Simulation summary

ZrGeC₂ (P6₃mc, no. 186), pressure: 6 GPa
functional: GGA-PBE
mean atomic volume: 13.9 Å^3/atom

HfNb₂N₃ (hafnium niobium nitride) (P4/mmm, no. 123)
functional: PET-OMat-S (machine-learned potential)
mean atomic volume: 11.3 Å^3/atom

MgVO₃ (magnesium vanadium oxide) (Pm-3m, no. 221)
functional: GGA-PBEsol
mean atomic volume: 10.2 Å^3/atom
experimental value: MgVO3 (Cmmm): volume = 13.88 Å³/atom (diffraction)

NiAs-type MoN (P63/mmc)
functional: DFT-LDA
mean atomic volume: 9.6 Å^3/atom
experimental value: MoN (P63mc): volume = 10.01 Å³/atom (diffraction)

wurtzite BP (P63mc)
functional: BLYP
mean atomic volume: 12.1 Å^3/atom
experimental value: BP (F-43m): volume = 11.68 Å³/atom (diffraction)

cubic CaZrO₃, pressure: 1.5 GPa
functional: PET-MAD-S 1.6 (machine-learned potential)
mean atomic volume: 13.7 Å^3/atom
experimental value: CaZrO3 (Pm-3m) at ambient pressure: volume = 12.99 Å³/atom (diffraction)

ZrMoP (zirconium molybdenum phosphide) (P-62m, no. 189)
functional: GGA-PBEsol
mean atomic volume: 15.6 Å^3/atom

ordered Sn₀.₅Ge₀.₂₅Si₀.₂₅ (P-4m2, no. 115), pressure: 3 GPa
functional: r²SCAN+SOC
mean atomic volume: 26.8 Å^3/atom